DFT results

- β-BeO: r²SCAN K_0 213 GPa [measured: BeO (P63mc): bulk modulus = 220 GPa]
- Li2CdGeS4 (space group Pmn21): HSE06, on the structure from r2SCAN, of the electrons alone, at long wavelengths Δn (HSE06) 0.107, refractive index from the HSE06 hybrid functional 2.095
- ZrGeTe4 (space group Cmc21), temperature: 600, bands: hse06, carriers: holes, doping: 19: AMSET without the carriers' screening of phonons (r2SCAN's bands fitted to HSE06's, with spin-orbit coupling) AMSET-predicted Seebeck coefficient α at n_h = 10¹⁹ cm⁻³ and T = 600 K 307 uV/K, p-type PF_max (AMSET, 600 K) 16.8 μW/(cm K²), peak thermoelectric power factor (PF) for holes along the most favorable axis calculated with AMSET at 600 K 50.4 μW/(cm K²), AMSET p-type PF_best/PF_worst at 600 K and the optimal doping for the best axis 50.0, maximum p-type thermoelectric figure of merit at 600 K (assumed κ_L) 0.51
- CaPdAlSi2 (space group I-4m2): linear response in r2SCAN electron-phonon coupling strength 0.28
- GaGeO3 (space group Cc): r²SCAN net magnetic moment μ 0.0 μB per atom
- Mg3MnTe4 (space group I-42m): PBEsol, on the structure from r2SCAN, of the electrons alone, at long wavelengths refractive index calculated with the PBEsol functional 2.501, optical birefringence from the PBEsol functional 0.007
- Y2CH (space group R-3m): Meep, on r2SCAN ER of the wire-grid polarizer (WGP) at 365 nm 21.3 dB, pass-axis transmittance of the wire grid at 365 nm 66 %
- Zn2SeS (space group R3m): r²SCAN net magnetic moment μ 0.0 μB per atom
- wolframite-type MnMoO4 (space group P2/c): Boltzmann equation in r2SCAN+U wave-like tunneling fraction of the lattice thermal conductivity at room temperature from the Boltzmann transport equation with r2SCAN+U 7.67 %, average phonon linewidth-to-frequency ratio at room temperature from the Boltzmann transport equation with r2SCAN+U 2.36 %
- wurtzite-derived MgGeN2: GGA-PBEsol D_calc 4.40 g/cm3, signed distance to the hull of all other phases (positive above) -243 meV atom⁻¹ [measured: density = 4.41 g/cm³ (X-ray density, X-ray powder diffraction)]
- olivine-type NaGdGeO4: r²SCAN (remark: the magnetic order is undecided) maximum atomic magnetic moment μ_max 6.85 μB, saturation magnetisation μ_0M_s 0.00 T, energy of the lowest non-ferromagnetic order relative to the ferromagnetic state 0.0 meV per magnetic atom [measured: saturation moment per atom = 1.01 μB (polycrystal, in a saturating field, 0.4 K, saturation magnetisation in fields up to 7 T)]
- celestine (SrSO4): r2SCAN+rVV10 K_0 72 GPa [measured: bulk modulus = 82.5 GPa (celestite)]
- Fe5SiB2 (space group I4/mcm): r²SCAN absorption length at 30.4 nm (TDDFT) 23.5 nm, absorption length at 58.4 nm (TDDFT) 7.5 nm, 30.4 nm reflectivity calculated with time-dependent DFT 0.78 %, 58.4 nm reflectivity calculated with time-dependent DFT 24.3 %
- La3CuSnSe7 (space group P63): r2SCAN+rVV10 net magnetic moment μ 0.0 μB per atom
- Y4AuTe3 (space group Cmmm): r2SCAN+rVV10 (remark: without scattering by electrons; metallic, and in good metals electrons carry most of the heat; the lattice part leaves out scattering by electrons, so may be too high) κ_L along a at room temperature (BTE, r2SCAN) 9.93 W m⁻¹ K⁻¹, BTE-calculated b-direction phonon thermal conductivity κ_ph at room temperature in r2SCAN 7.37 W m⁻¹ K⁻¹, lattice thermal conductivity along [001] at room temperature obtained by solving the BTE with r2SCAN force constants 9.49 W m⁻¹ K⁻¹, lattice contribution to the thermal conductivity at room temperature (directional average, single isotope per element, r2SCAN + BTE) 9.09 W m⁻¹ K⁻¹, r2SCAN Boltzmann-transport lattice thermal conductivity κ_l along the best-conducting direction at room temperature 9.93 W m⁻¹ K⁻¹
- TlZn3GaO6 (space group R3m): HSE computed E_g (direct) 2.03 eV
- B1 ZrC: GGA-PBEsol bulk resistivity at room temperature 16 μΩ cm [measured: resistivity = 63.4 μΩ cm (fcc)]
- Cr2TeO6 (space group P42/mnm): r²SCAN shear modulus 117 GPa, E 298 GPa
- HgCd2SeS2 (space group Cmc21): r2SCAN+rVV10 net magnetic moment μ 0.0 μB per atom
- NiZnAl4 (space group P4/mcc): r²SCAN cell volume per atom 15 A^3/atom
- CrPTe3 (space group C2/m): Boltzmann equation in r2SCAN+rVV10 proportion of κ_L due to wave-like phonon tunnelling at room temperature (Boltzmann equation, r2SCAN) 5.57 %, mode-averaged phonon linewidth normalized by frequency at room temperature in r2SCAN with van der Waals corrections 1.6 %
- Sm3CuSiS7 (space group P63), (10-10) surface: r2SCAN+rVV10 surface energy 0.9 J/m^2
- Bi2GeTe4 (space group R-3m): vdW-DF-cx D_calc 7.50 g/cm3, signed distance to the hull of all other phases (positive above) 4 meV atom⁻¹ [measured: density = 7.54 g/cm³ (hexagonal)]
- grossular (Ca3Al2Si3O12): r²SCAN (remark: without LO-TO splitting) highest-frequency Γ mode without LO–TO splitting 1008 1/cm